AgSbSeS₂ (space group No. 8) | PET-OMat-S (machine-learned potential) | Voigt–Reuss–Hill shear modulus 11.02 GPa | aggregate Young's modulus Y (VRH) 29.38 GPa | highest Γ-point phonon frequency of the simulation cell 381.6 cm^-1 | enthalpy of mixing ΔH_mix from the C2/m end members AgSbSe₃ and AgSbS₃ 5.245 meV per atom | Voigt-Reuss-Hill Poisson ratio ν_VRH 0.333 | speed of sound (longitudinal, polycrystalline) 3.055 km/s
PtCu₄ (space group No. 87) | PET-OMAD-S (machine-learned potential) | Voigt–Reuss–Hill shear modulus 46.54 GPa | aggregate Young's modulus Y (VRH) 128.2 GPa | elastic stiffness constant C11 225.9 GPa | elastic stiffness constant C12 144.0 GPa | elastic stiffness constant C13 156.2 GPa | elastic stiffness constant C33 205.3 GPa
TaRh₄Al₅ (space group No. 123) | MACE-MPA-0 (machine-learned potential) | Voigt–Reuss–Hill shear modulus 95.87 GPa | aggregate Young's modulus Y (VRH) 248.0 GPa | elastic stiffness constant C11 327.6 GPa | elastic stiffness constant C12 133.2 GPa | elastic stiffness constant C13 155.1 GPa | elastic stiffness constant C33 263.8 GPa
Ba₃HfTi₂O₉ (space group No. 38) | MACE-MPA-0+D3(BJ) (machine-learned potential) | Voigt–Reuss–Hill shear modulus 84.95 GPa | aggregate Young's modulus Y (VRH) 209.4 GPa | Voigt-Reuss-Hill Poisson ratio ν_VRH 0.232
IrGe4 (space group Ccce) | PET-MAD-S 1.6 (machine-learned potential) (remark: doubtful: it relaxed to a cell whose proportions differ from the given one's by over 8%) | Voigt–Reuss–Hill shear modulus 45.55 GPa | aggregate Young's modulus Y (VRH) 119.6 GPa | Voigt-Reuss-Hill Poisson ratio ν_VRH 0.313 | speed of sound (longitudinal, polycrystalline) 4.249 km/s | transverse acoustic velocity vT in polycrystalline form 2.219 km/s | Debye temperature derived from elastic moduli 285.6 K; vs measured: IrGe4 (P3121): Debye temperature = 357.8 K (calorimetric, low-temperature specific heat)
Ca2Ir4InGe3 (space group P-4m2) | PET-OMAD-S (machine-learned potential) | Voigt–Reuss–Hill shear modulus 37.01 GPa | aggregate Young's modulus Y (VRH) 101.7 GPa | elastic stiffness constant C11 166.1 GPa | elastic stiffness constant C12 104.8 GPa | elastic stiffness constant C13 120.2 GPa | elastic stiffness constant C33 195.5 GPa
Ta₄IrRhNi₁₆ (space group No. 2) | PBEsol | Voigt–Reuss–Hill shear modulus 94.52 GPa | aggregate Young's modulus Y (VRH) 251.3 GPa | highest Γ-point phonon frequency of the simulation cell 271.2 cm^-1 | enthalpy of mixing ΔH_mix from the C2/m end members Ta₂RhNi₈ and Ta₂IrNi₈ -0.216 meV per atom | Voigt-Reuss-Hill Poisson ratio ν_VRH 0.329 | speed of sound (longitudinal, polycrystalline) 5.463 km/s
YHBrI (space group No. 186) | PET-OMat-S+D3(BJ) (machine-learned potential) | Voigt–Reuss–Hill shear modulus 19.24 GPa | aggregate Young's modulus Y (VRH) 47.86 GPa | elastic stiffness constant C11 97.28 GPa | elastic stiffness constant C12 22.95 GPa | elastic stiffness constant C13 6.60 GPa | elastic stiffness constant C33 41.94 GPa
SrCaLa₂Ag₂Te₆ (space group No. 6) | PBEsol | Voigt–Reuss–Hill shear modulus 20.49 GPa | aggregate Young's modulus Y (VRH) 52.25 GPa | highest Γ-point phonon frequency of the simulation cell 178.0 cm^-1 | enthalpy of mixing ΔH_mix from the P21/m end members CaLaAgTe₃ and SrLaAgTe₃ 2.523 meV per atom | Voigt-Reuss-Hill Poisson ratio ν_VRH 0.275 | speed of sound (longitudinal, polycrystalline) 3.280 km/s
CaMg2Al2N4 (space group Cm) | PET-OMat-S (machine-learned potential) | Voigt–Reuss–Hill shear modulus 79.19 GPa | aggregate Young's modulus Y (VRH) 196.3 GPa | Voigt-Reuss-Hill Poisson ratio ν_VRH 0.240
TaIr₂Cu (space group No. 139) | PET-MAD-S 1.6 (machine-learned potential) | Voigt–Reuss–Hill shear modulus 85.24 GPa | aggregate Young's modulus Y (VRH) 228.0 GPa | elastic stiffness constant C11 290.4 GPa | elastic stiffness constant C12 201.4 GPa | elastic stiffness constant C13 207.5 GPa | elastic stiffness constant C33 286.4 GPa
SrTeO₄ (space group No. 15) | SevenNet-0 (machine-learned potential) | Voigt–Reuss–Hill shear modulus 35.75 GPa | aggregate Young's modulus Y (VRH) 90.59 GPa | Voigt-Reuss-Hill Poisson ratio ν_VRH 0.267 | speed of sound (longitudinal, polycrystalline) 4.666 km/s | transverse acoustic velocity vT in polycrystalline form 2.631 km/s | Debye temperature derived from elastic moduli 353.6 K
CsRb₃Pd₂H₈ (space group No. 81) | SevenNet-l3i5 (machine-learned potential) | Voigt–Reuss–Hill shear modulus 5.11 GPa | aggregate Young's modulus Y (VRH) 13.62 GPa | highest Γ-point phonon frequency of the simulation cell 1909 cm^-1 | enthalpy of mixing ΔH_mix from the P42/mnm end members Cs₂PdH₄ and Rb₂PdH₄ 2.517 meV per atom | Voigt-Reuss-Hill Poisson ratio ν_VRH 0.333 | speed of sound (longitudinal, polycrystalline) 2.531 km/s
CaY₂As₂ (space group No. 127) | PET-OMAD-S (machine-learned potential) | Voigt–Reuss–Hill shear modulus 50.22 GPa | aggregate Young's modulus Y (VRH) 121.7 GPa | elastic stiffness constant C11 136.1 GPa | elastic stiffness constant C12 35.07 GPa | elastic stiffness constant C13 37.39 GPa | elastic stiffness constant C33 142.9 GPa
RuRh₂Pt (space group No. 99) | MACE-MPA-0 (machine-learned potential) | Voigt–Reuss–Hill shear modulus 139.7 GPa | aggregate Young's modulus Y (VRH) 360.0 GPa | elastic stiffness constant C11 496.0 GPa | elastic stiffness constant C12 145.6 GPa | elastic stiffness constant C13 213.9 GPa | elastic stiffness constant C33 411.1 GPa
MgTiCuIn (space group No. 99) | PET-OMat-S (machine-learned potential) | Voigt–Reuss–Hill shear modulus 39.72 GPa | aggregate Young's modulus Y (VRH) 101.4 GPa | elastic stiffness constant C11 120.4 GPa | elastic stiffness constant C12 56.65 GPa | elastic stiffness constant C13 53.17 GPa | elastic stiffness constant C33 115.2 GPa